Simulation summary

rev-vdW-DF2 predicts that In2PI in P-6m2 has a volume of 38 Å³ per atom.
PET-MAD-S 1.6+D3(BJ) (machine-learned potential) gives 1T-HfSe2 (-1% (0001) biaxial strain) (remark: without LO-TO splitting) a highest zone-center phonon of 237 cm⁻¹.
DFT-PBEsol predicts that BaPd2Sb2 in P4/mmm (-2% biaxial strain in the (001) plane) (remark: without LO-TO splitting) has a highest zone-center phonon of 201 cm⁻¹.
DFT (LDA) predicts that rutile-type IrO2 has a volume of 10 Å³ per atom. When it is measured, the volume is 10.68 Å³/atom (diffraction).
hybrid DFT (HSE06) predicts that an isolated sheet of BiSbCl6 has a calculated band gap of 3.7 eV.
DFT-PBEsol gives cubic ZrN (remark: doubtful) a mean distance to the nearest neighbour of 2.277 Å and a mean distance from the Zr site to its 6 nearest neighbours of 2.277 Å.
PBE+D4 gives Al3GaP4 in P-43m a calculated smallest direct gap of 1.627 eV.
PBEsol+D3 predicts that MgO in Fm-3m (+1% uniaxial strain along [111]) has an electron effective mass of 0.33 electron masses.
DFT (r2SCAN) predicts that the titanium platinum palladium silicide Ti2PtPdSi4 in Pm has a formation energy of -0.5 eV per atom.
DFT-PBE predicts that the magnesium zinc selenide MgZnSe2 in P3m1 has a density of 4.070 g/cm³, a mean distance to the nearest neighbour of 2.523 Å, a lattice constant a of 4.143 Å, a lattice constant c of 20.39 Å and a mean distance from the Se site to its 4 nearest neighbours of 2.541 Å.
DFT-PBEsol gives CdSnGe2O7 in C2 (-0.8% biaxial strain in the (001) plane) an electron effective mass of 0.24 electron masses.
MEAM (force field) gives FeCoNi intermetallic in Imm2 (uniaxial strain ∥ [010]: +3%, transverse dimensions constant) an energy relative to the unstrained cell of 7.885 meV/atom and a uniaxial stress, positive in tension of 7.231 GPa.
PET-MAD-S 1.6 (machine-learned potential) predicts that the titanium molybdenum nitride Ti2MoN3 in I4/mmm (at a pressure of 4 GPa) has a volume of 10 Å³ per atom.
GW (G0W0@PBE) gives wurtzite CdTe in P63mc a calculated smallest direct gap of 1.527 eV. In the lab, CdTe (wurtzite, P63mc) shows a band gap of 1.53 eV (nanostructure, micro-photoluminescence).
hybrid DFT (HSE06) gives the strontium aluminum zirconium oxide SrAl2ZrO6 in R32 a calculated smallest direct gap of 5.030 eV.
DFT-PBE gives m-HfO2 a shear modulus (Hill average) of 98.80 GPa, a Young's modulus (Hill average) of 255.2 GPa, an energy relative to the Pca21 structure of -28.11 meV/atom, a Poisson's ratio (Hill average) of 0.292 and a longitudinal speed of sound in a polycrystal of 5.801 km/s. In the lab, HfO2 (P21/c) shows a shear modulus of 109.2 GPa (powder, sonic resonance at room temperature) and a Young's modulus of 240 GPa (monoclinic, 298 K). In the lab, HfO2 (phase not stated) shows a Poisson's ratio of 0.2.